{"compound": "Ga2GeSe", "space_group": "I-42d", "system": "at 4 GPa", "method": "HSE06 hybrid DFT", "calculated smallest direct gap [eV]": 1.503}
{"compound": "InS", "space_group": "C2/m, monoclinic", "experimental value": "InS (β, orthorhombic): smallest direct gap = 2.58 eV", "method": "DD-r2SCANH+SOC", "calculated smallest direct gap [eV]": 1.949}
{"compound": "w-BN", "space_group": "P63mc, hexagonal", "system": "uniaxial strain ∥ [11-20]: -1.2%", "experimental value": "BN (hexagonal layered, P63/mmc): smallest direct gap = 6.36 eV (film, 300 K, photocurrent excitation spectroscopy)", "method": "AM05", "calculated smallest direct gap [eV]": 8.215}
{"compound": "Sn2GeS5Se", "space_group": "P3m1", "method": "CAM-B3LYP", "calculated smallest direct gap [eV]": 3.772}
{"compound": "Ca4TeSe3", "space_group": "R-3m", "method": "RS-DDH+SOC", "calculated smallest direct gap [eV]": 3.420}
{"compound": "InAl2N3", "space_group": "P3m1", "system": "+3% uniaxial strain along [0001]", "method": "PBEsol+D3(BJ)", "calculated smallest direct gap [eV]": 0.961}
{"compound": "Hf3ZrS8", "space_group": "P2/m, monoclinic", "method": "vdW-DF3-opt2", "calculated smallest direct gap [eV]": 0.542}
{"compound": "BaAgP", "space_group": "P-6m2, hexagonal", "system": "uniaxial strain ∥ [0001]: -4.5%", "method": "M06", "calculated smallest direct gap [eV]": 2.135}